Computed values

Task: estimate the HSE06 result for Ti7Sn16OsO48 (Cmmm, #65).
Answer: atomic volume 11.5 Å3/atom

Q: What does r2SCAN give for the (111) facet of pyrite-type palladium diantimonide?
A: The surface energy σ is 0.85 J/m^2.

Q: What does PBEsol give for Pa4Tc7Ge6 (Im-3m)?
A: The G is 101 GPa and the Young's modulus E is 259 GPa.

Task: estimate the r2SCAN result for a neutral titanium monovacancy in Ti8Ru13Ge7 (R3m, #160) (under titanium-rich conditions).
Answer: defect formation enthalpy ΔHf -0.21 eV

Task: estimate the r2SCAN result for the (001) facet of Y2Zn4ThO4S5 (P-4m2, #115) (remark: may be polar).
Answer: surface energy σ 2.36 J/m^2

Q: What does r2SCAN give for BiVO5 (C2/c, #15)?
A: The atomic volume is 15.7 Å3/atom.

Q: What does r2SCAN give for alpha-molybdic oxide (Pnma, #62)?
A: The G is 38 GPa and the Young's modulus E is 88 GPa.

Q: What does r2SCAN give for titanium monotelluride (TiTe) (P63/mmc, #194)?
A: The atomic volume is 23.2 Å3/atom.
As measured, it has a volume of 20.34 Å³/atom (diffraction).

Task: estimate the r2SCAN result for LaYAl2O6 (P21/m, #11).
Answer: enthalpy of formation -3.60 eV per atom

Task: estimate the r2SCAN+D4 result for FrRaSiPN4 (Cmc21, #36).
Answer: enthalpy of formation -0.98 eV per atom

Q: What does r2SCAN give for AgCd2AlS4 (P-6m2, #187)?
A: The total magnetic moment per atom is 0.00 Bohr magnetons per atom.

Task: estimate the r2SCAN result for AlZrTaO6 (P321, #150).
Answer: G 107 GPa and Young's modulus E 278 GPa

Q: What does HSE06 give for B2SeS (P2/m)?
A: The atomic volume is 17.9 Å3/atom.

Q: What does r2SCAN give for ordered ZnGa2GeAs0.8P3.2 (I-4, #82)?
A: The total magnetic moment per atom is 0.00 Bohr magnetons per atom.

Q: What does r2SCAN+rVV10 give for BiO(HCO3) (P21/c, #14)?
A: The enthalpy of formation is -1.40 eV per atom.

Q: What does r2SCAN+rVV10 give for rubidium perchlorate (RbClO4) (I41/amd, #141)?
A: The calculated density is 3.25 g/cm3, the formation energy ΔEcp relative to the most competing phases is 23 meV atom⁻¹ and the atomization energy per atom is 3.00 eV per atom.
Experiment gives RbClO4 (orthorhombic, Pnma) a density of 3.014 g/cm³ (single crystal).

Task: estimate the HSE06, of the electrons alone, at long wavelengths result for La2WO6 (P212121, #19).
Answer: refr. index 2.024 and optical anisotropy Δn 0.027

Task: estimate the r2SCAN result for CaLaTa4N8 (Amm2, #38).
Answer: calculated density 9.94 g/cm3, formation energy ΔEcp relative to the most competing phases -4 meV atom⁻¹, atomization energy per atom 6.85 eV per atom and DOS at the Fermi level 0.07 per eV per atom

Task: estimate the r2SCAN result for CaMoO4 (Pbcn).
Answer: calculated density 4.11 g/cm3, formation energy ΔEcp relative to the most competing phases 34 meV atom⁻¹ and atomization energy per atom 5.90 eV per atom
When CaMoO4 (I41/a) is measured, the density is 4.35 g/cm³.

Task: estimate the r2SCAN result for InPaO4 (I41/a, #88).
Answer: atomic volume 12.8 Å3/atom

Task: estimate the r2SCAN result for the (100) facet of PbSi3C4 (P-43m, #215) (remark: may be polar).
Answer: surface energy σ 1.81 J/m^2

Q: What does r2SCAN+rVV10 give for the (10-17) facet of TlScTe2 (R-3m, #166)?
A: The surface energy σ is 0.41 J/m^2.

Q: What does r2SCAN give for Ga8Al7PbAs16 (Fmm2)?
A: The enthalpy of formation is -0.47 eV per atom.

Q: What does HSE06 give for RbScO(CN2) (P4/nmm, #129)?
A: The theoretical minimum direct energy gap is 3.49 eV.

Q: What does r2SCAN give for the (20-1) facet of Sr15Cu(O2)16 (C2/m, #12)?
A: The surface energy σ is 0.36 J/m^2.

Q: What does r2SCAN give for Rb2NaNbF6 (P21/c, #14)?
A: The enthalpy of formation is -3.08 eV per atom.

Task: estimate the r2SCAN+rVV10, against HSE06's band edges result for a hydrogen interstitial in GaAl6Sb7 (P63, #173).
Answer: donor ionisation energy (EC − ED) 1.10 eV, acceptor level position above Ev 0.39 eV, depth ΔE of the deepest defect level from the closer of Ec and Ev 0.39 eV and formation energy of interstitial H⁺ with the Fermi level at the valence band maximum 1.56 eV

Task: estimate the r2SCAN result for SrGe4O9 (P321, #150).
Answer: enthalpy of formation -2.06 eV per atom

Task: estimate the r2SCAN result for the (150) facet of orthorhombic molybdenum monoboride.
Answer: surface energy σ 3.03 J/m^2

Task: estimate the r2SCAN result for a sodium self-interstitial in sodium orthoantimonate (Na3SbO4) (P2/c, #13).
Answer: binding energy of an extra sodium atom to the host lattice -1.43 eV, intercalation voltage for one added Na atom -1.43 V, volume change on inserting one Na atom 19.5 Å³ and ΔM_tot of the cell on adding one Na atom 0.98 Bohr magnetons

Q: What does r2SCAN give for PbHgCd4O4(BO3)2 (Pnma, #62)?
A: The enthalpy of formation is -1.52 eV per atom.

Task: estimate the r2SCAN+rVV10 result for GaCr8Te16 (P-4m2).
Answer: calculated density 6.26 g/cm3, formation energy ΔEcp relative to the most competing phases 26 meV atom⁻¹, atomization energy per atom 3.30 eV per atom and DOS at the Fermi level 0.33 per eV per atom